Computed values

| compound | symmetry | system | theory | remark | result | measured |
|---|---|---|---|---|---|---|
| Na2PtSi2 | P-3m1, No. 164 | - | PET-MAD-S 1.6 (machine-learned potential) | - | elastic stiffness coefficient c11 26.36 GPa; elastic stiffness coefficient c12 18.74 GPa; elastic stiffness coefficient c13 8.68 GPa; elastic stiffness coefficient c33 313.8 GPa; elastic stiffness coefficient c44 -1.57 GPa | - |
| Cs2GeI6Pb | P4/mmm, No. 123 | - | PBE | - | me* 0.18 m₀ | - |
| Ni2Ge | Pnma | +6.75% shear strain between [010] and [001] | r²SCAN | - | calculated band gap Eg 0.00 eV | - |
| In4ScAl3N8 | Cm | - | PET-MAD-S 1.6 (machine-learned potential) | - | formation energy from the elements -0.85 eV atom⁻¹ | - |
| delta-cesium lead iodide | Pnma, No. 62 | - | PBE0@PBE | - | calculated minimum direct band gap 3.890 eV | - |
| rhombohedral antimony selenide | - | - | LDA | - | bulk modulus K 49 GPa | Sb2Se3 (Pnma): bulk modulus 32.7 GPa (powder, pressure-volume equation of state) |
| TaW3N4 | Pmm2 | - | rSCAN | - | electronic DOS in a window of about ±0.2 eV centered on the Fermi energy 0.423 states/eV per atom | - |
| Li2MoO6Zr | R3, No. 146 | - | PBEsol | doubtful | me* 1.47 m₀ | - |
| Co3Cu | P-3m1 | +0.75% biaxial strain in the (11-20) plane | PBEsol | - | cell parameter a 2.474 Å; lattice constant c 16.23 Å; density 9.341 g/cm³; average nearest-neighbor distance 2.426 Å; shortest center-to-vertex distance in the Co coordination polyhedron 2.413 Å; longest Co bond length in the first coordination shell 2.544 Å | - |
| europium selenide | Fm-3m, No. 225 | - | MACE-MPA-0 (machine-learned potential) | - | formation energy from the elements -2.07 eV atom⁻¹ | formation enthalpy -450.4 kJ/mol, or -2.334 eV/atom (298.15 K, derived from mean atomisation enthalpy, Knudsen effusion mass spectrometry) |
| ordered Al0.75In0.25P | Amm2, No. 38 | [100] axis strained uniaxially by +0.75% | AM05 | - | energy relative to the unstrained structure 0.476 meV/atom; σ (uniaxial, tension positive) 0.878 GPa | - |
| ordered Ge0.5Si2.5N4 | Pm, No. 6 | under biaxial strain of -0.75% in the (001) plane | GFN1-xTB (tight binding) | - | me* 0.85 m₀ | - |